Calculated properties

With PBEsol, we obtain for orthorhombic PbSn3Co2 [#42] (with the lattice vectors of Rh2Sn3Pb) a DOS within ~0.2 eV of EF of 0.653 states/eV per atom, a G_VRH of 36.37 GPa, a Hill-averaged Young's modulus of 92.91 GPa, a Hill-averaged Poisson ratio of 0.277, a polycrystalline longitudinal elastic wave velocity vl of 3.532 km s⁻¹ and a S-wave velocity of the polycrystalline material of 1.960 km s⁻¹.
With rMS-RPBEl, we obtain for B1 cadmium telluride a DOS within ~0.2 eV of EF of 0.465 states/eV per atom and a ⟨vF⟩ of 5.547 10⁵ m/s.
Calculations on orthorhombic UGe2 (uranium digermanide) [#65] with TASK yield a DOS within ~0.2 eV of EF of 0.963 states/eV per atom, a spin polarization near the Fermi level of 48.74 % and a largest atomic spin magnetic moment of 2.109 μB. When it is measured, the ordered moment is 1.42 μB (for U).
With BEEF-vdW, we obtain for tetragonal Ga3Co2Mn [#123] (under 4 GPa) a DOS within ~0.2 eV of EF of 0.417 states/eV per atom, a spin polarization near the Fermi level of -5.35 % and a largest atomic spin magnetic moment of 2.297 μB.
With PBEsol, we obtain for tetragonal Ir4FeCa2Ge3 [#115] a DOS within ~0.2 eV of EF of 0.574 states/eV per atom, a spin polarization near the Fermi level of -29.28 % and a largest atomic spin magnetic moment of 2.619 μB.
With PBEsol, we obtain for rhombohedral Ca4Se3 [#166] a DOS within ~0.2 eV of EF of 0.226 states/eV per atom, a G_VRH of 23.54 GPa, a Hill-averaged Young's modulus of 59.08 GPa, a C11 of 73.38 GPa, a C12 of 24.62 GPa and a C13 of 22.66 GPa.
Calculations on orthorhombic Al2GaPdIr2Zr3 [#38] with LDA yield a DOS within ~0.2 eV of EF of 0.440 states/eV per atom.
With LDA, we obtain for orthorhombic MoNbTi2Si4 [#47] a DOS within ~0.2 eV of EF of 0.542 states/eV per atom.
Calculations on rhombohedral GaAuPdBa [#160] (with the lattice vectors of BaPdCuGa) with WC yield a DOS within ~0.2 eV of EF of 0.546 states/eV per atom and a ⟨vF⟩ of 5.693 10⁵ m/s.
Calculations on MoSi2-type AlCr2 with HSE12 yield a DOS within ~0.2 eV of EF of 0.391 states/eV per atom and a ⟨vF⟩ of 5.662 10⁵ m/s.
With r2SCAN, we obtain for orthorhombic V2ZrC [#63] (+1.2% isotropic strain within the (010) plane) a DOS within ~0.2 eV of EF of 0.700 states/eV per atom, a strain energy Es of 4.745 meV atom⁻¹ and a mean in-plane stress σ∥ (positive = tensile) of 4.879 GPa.
With HSE06, we obtain for rhombohedral W3Mo3Si2 [#155] (+2% isotropic strain within the (0001) plane) a DOS within ~0.2 eV of EF of 0.340 states/eV per atom, a strain energy Es of 17.26 meV atom⁻¹ and a mean in-plane stress σ∥ (positive = tensile) of 9.186 GPa.
With optB88-vdW, we obtain for In4NAs2Sb [R3m] (-1% uniaxial strain along [0001]) a DOS within ~0.2 eV of EF of 0.118 states/eV per atom.
Calculations on tetragonal CuNi6Rh [#123] with PBEsol yield a DOS within ~0.2 eV of EF of 1.329 states/eV per atom, a spin polarization near the Fermi level of -49.96 % and a largest atomic spin magnetic moment of 0.729 μB.
Calculations on monoclinic Au5Ge [#12] with r2SCAN yield a DOS within ~0.2 eV of EF of 0.254 states/eV per atom.
With PBEsol+SOC, we obtain for tetragonal Ni6CuW [#123] a DOS within ~0.2 eV of EF of 0.759 states/eV per atom.
Calculations on orthorhombic AlLaC [#63] with r2SCAN+SOC yield a DOS within ~0.2 eV of EF of 0.170 states/eV per atom.
With rVV10, we obtain for 1T-silicon ditelluride (under uniaxial strain of +1.5% in the [11-20] direction) a DOS within ~0.2 eV of EF of 0.524 states/eV per atom, a ⟨vF⟩ of 4.854 10⁵ m/s, a strain energy Es of 0.791 meV atom⁻¹ and an applied uniaxial stress (σ > 0 for tension) of 0.551 GPa.
With HSE06, we obtain for orthorhombic Ga5AlCu2La2 [#38] a DOS within ~0.2 eV of EF of 0.274 states/eV per atom.
With LAK, we obtain for cubic Ir7Zr [#225] a DOS within ~0.2 eV of EF of 0.705 states/eV per atom.
Calculations on hexagonal TiC (titanium carbide) [#187] (with the lattice vectors of WC) with r2SCAN yield a DOS within ~0.2 eV of EF of 0.181 states/eV per atom and a ⟨vF⟩ of 2.859 10⁵ m/s.
With r2SCAN, we obtain for orthorhombic AgNiRhIr [#35] a DOS within ~0.2 eV of EF of 1.028 states/eV per atom, a ⟨vF⟩ of 3.681 10⁵ m/s, a spin polarization near the Fermi level of -35.02 % and a largest atomic spin magnetic moment of 0.910 μB.
With optB88-vdW, we obtain for monoclinic BiNb2S6 [#12] a DOS within ~0.2 eV of EF of 0.170 states/eV per atom.
Calculations on hexagonal AlAuNd [#189] with v2-sregTM (remark: doubtful) yield a DOS within ~0.2 eV of EF of 1.123 states/eV per atom.